First-principles data

Ca6AuMg (space group C2/m) / PET-OMAD-S (machine-learned potential) / shear modulus (Hill average) 11.86 GPa / Young's modulus (Hill average) 30.14 GPa
cubic perovskite PbMoO3 (space group Pm-3m) / PET-OMAD-S (machine-learned potential) / volume 13 Å³ per atom
ZnIn2Te4 (space group I-4) / GGA-PBEsol / lattice constant a 6.093 Å / lattice constant c 12.28 Å / density 5.868 g/cm³ / mean distance to the nearest neighbour 2.696 Å; vs expt.: a = 6.11, c = 12.22 Å, density 5.83 g/cm³ (defect chalcopyrite)
In3Ga2AlAs6 (space group C2) / GGA-PBEsol / lowest optical phonon at the zone centre (negative if imaginary) 57.53 cm⁻¹
Fe3Co4PtNi4 (space group Pmm2) / EAM (force field) (remark: without LO-TO splitting) / highest zone-center phonon 305 cm⁻¹
Ta2CrN3 (space group P-6m2), at 4 GPa / r²SCAN (remark: doubtful) / density of states within about 0.2 eV of the Fermi level 0.481 states/eV per atom
cubic Laves phase HfMo2, +1% axial strain along [110] at fixed cross-section / r²SCAN / density of states within about 0.2 eV of the Fermi level 0.492 states/eV per atom / energy relative to the unstrained cell 1.590 meV/atom / uniaxial stress, positive in tension 3.030 GPa
BaAg2Ga (space group R-3m) / GGA-PBE / density of states within about 0.2 eV of the Fermi level 0.554 states/eV per atom / mean Fermi velocity 5.630 10⁵ m/s
BaMg2Sb2 (space group P-3m1) / r²SCAN / volume 33 Å³ per atom; vs expt.: volume 31.92 Å³/atom (diffraction)
VTaTiC3 (space group P3m1) / SevenNet-l3i5 (machine-learned potential) / lowest optical phonon at the zone centre (negative if imaginary) 121.9 cm⁻¹
Sn2GeSiO8 (space group R3m) / GGA-PBEsol / calculated band gap 2.4 eV
FePtNi (space group P3m1) / r²SCAN / density of states within about 0.2 eV of the Fermi level 0.800 states/eV per atom / mean Fermi velocity 4.300 10⁵ m/s / spin polarisation near the Fermi level -58.49 % / largest spin moment on one atom 3.108 μB
In2GaAlS6 (space group R3) / GGA-PBEsol (remark: doubtful: it includes the strain energy of another functional's geometry) / formation energy -0.7 eV per atom
AuTlAsCl (space group P3m1), under 3 GPa pressure / optB88-vdW (remark: doubtful) / mean Fermi velocity 3.043 10⁵ m/s
In2Te2S (space group R-3m) / LDA (remark: without LO-TO splitting) / highest zone-center phonon 187 cm⁻¹
SrAl2ZrO6 (space group I-42m) / LDA (remark: doubtful: it includes the strain energy of another functional's geometry) / formation energy -3.4 eV per atom
ordered AlP0.5As0.5 (space group R3m), (0001) in-plane biaxial strain of -1% / LDA / volume 21 Å³ per atom
LiAu2PbSn2 (space group R3m) / MACE-MPA-0 (machine-learned potential) (remark: without LO-TO splitting) / highest zone-center phonon 229 cm⁻¹
ordered Ge1.5Si1.5N4 (space group C2), (010) in-plane biaxial strain of +2% / SevenNet-l3i5 (machine-learned potential) / energy relative to the unstrained cell 7.989 meV/atom / mean in-plane stress, positive in tension 6.027 GPa
ZrMoSi4 (space group P2), +1.6% biaxial strain in the (010) plane, other dimensions held / GGA-PBEsol / density of states within about 0.4 eV of the Fermi level 0.294 states/eV per atom / energy relative to the unstrained cell 8.993 meV/atom / mean in-plane stress, positive in tension 6.059 GPa
ordered Mg0.5Zn0.5O (space group C2/m), lattice fixed to that of MgMnO2 / r²SCAN / calculated band gap 2.9 eV; vs expt.: Mg0.5Zn0.5O (alloy, P63mc): band gap 4.5 eV (film)
Ti (space group P6/mmm) / GFN1-xTB (tight binding) / shear modulus (Hill average) 42.96 GPa / Young's modulus (Hill average) 117.4 GPa / energy relative to the hcp structure 151.8 meV/atom / Poisson's ratio (Hill average) 0.366 / longitudinal speed of sound in a polycrystal 6.822 km/s / transverse speed of sound in a polycrystal 3.135 km/s; vs expt.: shear modulus 60 GPa (polycrystal, resonant ultrasound), Young's modulus 152 GPa (polycrystal, resonant ultrasound); Ti (P63/mmc): transverse speed of sound 3.125 km/s (polycrystal, 295 K); Ti (hcp, P63/mmc): Poisson's ratio 0.34; Ti (phase not stated): longitudinal speed of sound 6070 m/s (polycrystal, 293 K, isotropic, unbounded solid)
MgLu2In (space group Fm-3m) / MACE-MPA-0 (machine-learned potential) / volume 25 Å³ per atom
RuPd (space group P4/mmm) / r²SCAN / formation energy 0.3 eV per atom